{"formula": "potassium tetrafluorocobaltate(II) (K2CoF4)", "sg": "C2/m", "xc": "r2SCAN+U", "atomic volume [A^3/atom]": 15.4}
{"formula": "BaVO2(PO4)", "sg": "P21/c", "xc": "r2SCAN", "atomic volume [A^3/atom]": 13.8, "lab value": "volume 13.70 Å³/atom (diffraction)"}
{"formula": "Bi2InTe4", "sg": "R-3m", "xc": "r2SCAN+rVV10", "atomic volume [A^3/atom]": 33.3}
{"formula": "B2 YbAg", "xc": "r2SCAN", "atomic volume [A^3/atom]": 23.7, "lab value": "volume 24.89 Å³/atom (diffraction)"}